First-principles data

Task: estimate the GGA-PBEsol result for a Ni dopant on a Fe site (Ni_{Fe}) (site 1 of 2) in Fe₃CoB₄ in Amm2, No. 38 (1 out of 9).
Answer: N(E) within ~0.4 eV of E_F 0.693 states/eV per atom, degree of spin polarisation around E_F -32.86 %, net spin magnetic moment per cell 6.01 Bohr magnetons and largest single-site spin moment (m_max) 0.867 Bohr magnetons

Q: What does r2SCAN+rVV10 give for the (110) surface of PtCuAl₄ in Cmme, No. 67 (thickness t = 6.6 Å)?
A: The N(E) within ~0.2 eV of E_F is 0.359 states/eV per atom.

Task: estimate the GGA-PBEsol result for the (112̄0) surface of In₂Ga₂AlSb₅ in R3m, No. 160 (thickness t = 4.5 Å).
Answer: ionisation energy 4.9 eV

Measurements on TiO2 (P42/mnm) find a volume of 10.41 Å³/atom (diffraction).
Q: What does GGA-PBEsol give for rutile TiO2 in P42/mnm?
A: The volume per atom is 10 Å3/atom.

Task: estimate the HSE06 result for a neutral S-on-Se antisite defect (S_{Se}) (site 1 of 7) in Al₈Se₇S in Cm, No. 8 (cell size N_atoms = 32).
Answer: computed widest gap in the density of states around E_F 1.898 eV and computed ε(lowest unoccupied) − ε(highest occupied) 1.898 eV

Task: estimate the r²SCAN result for the (010) surface of Al₅InAs₆ in Cm, No. 8 (thickness t = 12.2 Å) (remark: doubtful: it includes the strain energy of another functional's geometry).
Answer: E_surf 0.8 J/m²

Q: What does AM05 give for Al substituting for Si (next to 2 Co and 2 Ni) in CoNi2Si6 in Immm (1 in 24) (remark: doubtful: it includes the strain energy of another functional's geometry)?
A: The ΔE_sub is -0.1 eV.

Q: What does r2SCAN+D3(BJ) give for a 2D sheet of Sn₃S₂O₄?
A: The computed E_g is 3.4 eV.

Task: estimate the LDA result for neutral C in an interstitial position (Cᵢ) in Ti₃Co₃Ge₂Si in P3, No. 143 (cell size N_atoms = 27).
Answer: N(E) within ~0.4 eV of E_F 0.726 states/eV per atom

Task: estimate the r²SCAN result for Zn₃S₂Se in Imm2, No. 44.
Answer: computed E_g 2.3 eV

Task: estimate the GGA-PBE result for a Pd dopant on an Au site (Pd_{Au}) in CsCl-type MgAu (1 out of 16).
Answer: N(E) within ~0.4 eV of E_F 0.282 states/eV per atom

Q: What does AM05 give for Ni₂Pt₄Si₃ in Amm2, No. 38?
A: The N(E) within ~0.4 eV of E_F is 0.291 states/eV per atom.